formula  space group  system  method  result  experiment
ordered In₀.₆Al₀.₂Ga₀.₂As  Cm, #8  uniaxial strain ∥ [010]: +1%  PET-MAD-S 1.6 (machine-learned potential)  energy relative to the unstrained cell 0.652 meV/atom; uniaxial stress, positive in tension 0.800 GPa  -
hcp palladium  P6₃/mmc, #194  -  EAM (force field)  elastic constant C44 36.23 GPa; Poisson's ratio (Hill average) 0.381; longitudinal speed of sound in a polycrystal 4.683 km/s; transverse speed of sound in a polycrystal 2.051 km/s; elastic Debye temperature 280.6 K  Pd (Fm-3m): Poisson's ratio = 0.39 (polycrystal, 295 K), longitudinal speed of sound = 4.599 km/s (298 K, quasi-isotropic), Debye temperature = 275 K; Pd (fcc, Fm-3m): transverse speed of sound = 1900 m/s